Simulation summary

[r2SCAN] tetragonal La₂NiCu₃Si₄ (space group P-4m2, #115): plasma frequency anisotropy ω_p,mid/ω_p,max along the principal axes = 0.93, α_sol (flat surface) = 47 %, light transmittance τ_v of a layer of thickness 10 nm under daylight illumination = 32 %, −Re(ε)/Im(ε) at a wavelength of 633 nm = 0.00, reflectance at 633 nm = 48 %, reflectance contrast between polarisations at 633 nm = 0 points
[r2SCAN+rVV10] monoclinic nitryl fluoride (space group C2/c, #15): cell volume per atom = 12.7 A^3/atom
[r2SCAN] tetragonal Li₂LaGaS₄ (space group I-42m, #121), (1 1 0) facet: surface formation energy = 0.63 J m-2
[r2SCAN+rVV10] trigonal MgCdS₂ (space group P3m1, #156), temperature: 300: c-axis lattice thermal conductivity at 300 K from the Boltzmann transport equation with r2SCAN = 2.55 W m-1 K-1
[r2SCAN] orthorhombic Li₄NiN₂ (space group Pmm2, #25): enthalpy of formation = -0.25 eV/atom
[PBEsol] rhombohedral Mg₂Rh₃Sb (space group R-3m, #166), (10-11) facet: surface formation energy = 1.39 J m-2
[r2SCAN] hexagonal KNbO₂ (space group P6₃/mmc, #194): enthalpy of formation = -2.33 eV/atom
[GW (G0W0 from r2SCAN)] monoclinic Be₂AlVO₆ (space group Cm, #8): calculated band gap = 1.76 eV
[HSE06] tetragonal Tl₂InGaTe₄ (space group I-42m, #121): calculated direct band gap = 1.02 eV [experimental value: Tl2InGaTe4 (alloy, I4/mcm): band gap 0.85 eV (thermal gap from resistivity and Hall carrier density)]
[r2SCAN] orthorhombic LuWB₄ (space group Pbam, #55), (0 4 1) facet: electron work function = 4.26 eV
[r2SCAN+rVV10] triclinic RuN₃Cl₂ (space group P-1, #2): enthalpy of formation = -0.49 eV/atom
[HSE06] monoclinic CuAuGa₂Te₄ (space group Pc, #7): cell volume per atom = 28.8 A^3/atom
[r2SCAN, for the best-conducting or the mean polarisation] tetragonal BaAcH₄ (space group P4/mmm, #123), wavelength: 633, thickness: 10: lowest plasmon resonance energy (max-conductivity or avg. polarization) = 1.56 eV
[Boltzmann equation in the hybrid HSE06] zinc-blende boron nitride, temperature: 300, grain: 20: orientationally averaged κ_ph at T = 300 K from the BTE with HSE06 force constants = 971.21 W m-1 K-1, smallest principal value of the HSE06 BTE lattice thermal conductivity tensor at 300 K = 971.21 W m-1 K-1, anisotropy factor κ_lat(max)/κ_lat(min) at T = 300 K from the BTE with the HSE06 hybrid functional = 1.00, mean relative phonon linewidth at 300 K (BTE, HSE06) = 0.04 %, fractional contribution of the wave-like channel to κ_ph at T = 300 K (BTE, HSE06 force constants) = 0.17 %, average lattice thermal conductivity at 300 K for a grain size of 20 nm (HSE06) = 69.1 W m-1 K-1 [experimental value: thermal conductivity 6 W/(cm K), or 600 W/(m K) (cubic, polycrystal)]
[r2SCAN] orthorhombic IrSi₃As₃ (space group Pmn2₁, #31): bulk modulus B = 114 GPa
[G0W0 from r2SCAN (with r2SCAN's spin-orbit coupling added)] monoclinic HgGeS (space group P2₁/m, #11): calculated minimum direct band gap (G0W0+SOC) = 1.69 eV, calculated G₀W₀+SOC gap difference E_g(direct) − E_g(fundamental) = 0.93 eV